compound & space group & case & theory & remark & result & experiment \\
\hline
lanthanum tantalum oxide LaTaO$_{4}$ & C2/c & - & PET-OMat-S (machine-learned potential) & without LO-TO splitting & highest phonon wavenumber at q = 0 (without LO–TO splitting) 777 cm^-1 & LaTaO4 (P21/c): highest zone-centre phonon 832 cm⁻¹ (polycrystal, 97.5% dense, infrared reflectivity fit) \\
niobium tungsten silicide NbW$_{3}$Si$_{8}$ & Cmmm & uniaxially strained by +2% along [010] & PBE & - & electronic density of states near the Fermi level (within about 0.4 eV) 0.243 states/eV per atom & - \\
ordered Mg$_{0.5}$Hg$_{0.25}$Zn$_{0.25}$Te & R3m & - & PBE & - & ΔE$_{f}$ -0.58 eV/atom & - \\
LiSbS$_{2}$ & P3m1 & - & r2SCAN & - & ΔE$_{f}$ -0.68 eV/atom & - \\
Mn$_{2}$OS & P$\bar{4}$m2 & - & PET-OMat-S (machine-learned potential) & - & B$_{0}$ 71 GPa & - \\
ordered W$_{0.5}$Mo$_{0.5}$SSe & P$\bar{6}$m2 & biaxially strained by +3% in the (0001) plane & PBE+D3(BJ) & doubtful: the gap is so narrow that the bands may be crossed or inverted & calculated electronic band gap 0.04 eV & W0.5Mo0.5SSe (alloy, P63/mmc): optical gap 1.74 eV (nanostructure, UV-Vis absorbance) \\
YBi2O4Cl & P4/mmm & +2.25% uniaxial strain along [001], other dimensions held & PBE & - & m$_{e}$* 0.28 m₀ & - \\
V3InO6 & R3 & - & MACE-MPA-0 (machine-learned potential) & doubtful; without LO-TO splitting & highest phonon wavenumber at q = 0 (without LO–TO splitting) 804 cm^-1 & - \\
Ru$_{3}$Co$_{6}$Cu$_{5}$ intermetallic & P3m1 & - & PBEsol & - & atomic volume 11.5 A^3/atom & - \\
barium oxide Ba$_{2}$O$_{3}$ & I4$_{1}$md & - & r2SCAN & - & calculated electronic band gap 3.42 eV & - \\
BaPb intermetallic & Cmcm & biaxially strained by +1.6% in the (001) plane & PBE & - & calculated electronic band gap 0.00 eV & - \\
willemite-II Si$_{3}$N$_{4}$ & - & biaxially strained by -1% in the (111) plane & SevenNet-0 (machine-learned potential) & - & E$_{strained}$ − E$_{unstrained}$ 3.648 meV/atom; ⟨σ$_{∥}$⟩ (tension positive) -6.079 GPa & - \\
NbMo$_{3}$S$_{7}$Se & Pm & biaxially strained by -1.5% in the (001) plane & r²SCAN+D3(BJ) & - & maximum first-shell bond length around molybdenum 2.520 Å; strain component in the direction normal to (001) 0.532 % & - \\
potassium scandium zirconium oxide KScZr$_{2}$O$_{6}$ & Pmm2 & - & PBEsol & - & ΔE$_{f}$ -3.12 eV/atom & - \\
RuNi2Cu2 & I4/mmm & - & PBEsol & - & atomic volume 11.4 A^3/atom & - \\
Ir$_{2}$Cu$_{3}$Al$_{3}$ intermetallic & P$\bar{6}$m2 & at 4 gigapascals & PBE & - & length of lattice vector a 4.192 Å; unit-cell parameter c 7.620 Å; volumetric mass density 9.394 g cm⁻³; average nearest-neighbor distance 2.453 Å; min. Cu–1NN distance 2.420 Å; maximum first-shell bond length around copper 2.724 Å & - \\